Computed values

When InSr2NbO6 (P4/mmm) is calculated with PBE (remark: doubtful: the gap is so narrow that the bands may be crossed or inverted), the calculated band gap is 0.14 eV.

We ran LDA on monoclinic CoGeLi₂O₄ (P2/m) (+2% uniaxial strain along [010]) and found that its calculated band gap is 0.00 eV.

When monoclinic ordered Al₀.₅Ga₁.₅O₃ (Cm) (+1.5% biaxial strain in the (001) plane) is calculated with HSE06@PBE, the calculated band gap is 4.30 eV. As measured, Al0.5Ga1.5O3 (alloy, monoclinic beta, C2/m) has a band gap of 5.15 eV (film, XPS energy loss onset).

When tetragonal B₂MnNb₂ (P4/mbm) (spins alternating (100) planes) is calculated with PBEsol, the calculated band gap is 0.00 eV.

When δ-NW (P6̄m2) (-1% biaxial strain in the (0001) plane) is calculated with PBEsol, the calculated band gap is 0.00 eV.

We ran HSE06@PBE on trigonal ordered Hg₀.₅Cd₀.₅S (P3m1) (on the lattice of HgZnS2) and found that its calculated band gap is 1.37 eV.

When tetragonal Al₂GaInN₄ (P4̄2m) (at 5 GPa) is calculated with GW (G0W0 from PBEsol), the calculated band gap is 2.91 eV.

When trigonal ordered HgS₀.₅Se₀.₅ (P3m1) (-3.6% biaxial strain in the (0001) plane) is calculated with PBE, the calculated band gap is 0.00 eV.